[HSE06@PBE] TlGeI3 (R3m): calculated min. direct gap = 1.300 eV
[HSE06@PBE] As4S3Te3, two-dimensional (2D) nanosheet: calculated min. direct gap = 0.873 eV
[mBJ] Ge2CO6 (C222): calculated min. direct gap = 5.679 eV
[r2SCAN+SOC] Al2PSb (R3m), at 8 GPa: calculated min. direct gap = 0.911 eV
[WC] cubic calcium zirconium oxide: calculated min. direct gap = 3.544 eV
[SCAN] HfZrO4 (P-4m2): calculated min. direct gap = 4.948 eV
[HSE03] TaNbO5 (P21/m), applied [100]–[010] shear of +3.38%: calculated min. direct gap = 3.850 eV
[HSE06@PBE] orthorhombic germanium monosulfide (Pnma), -1.2% equibiaxial strain in (100): calculated min. direct gap = 1.543 eV [measured: unstrained GeS (Pnma): smallest direct gap = 1.6 eV (single crystal, room-temperature absorption)]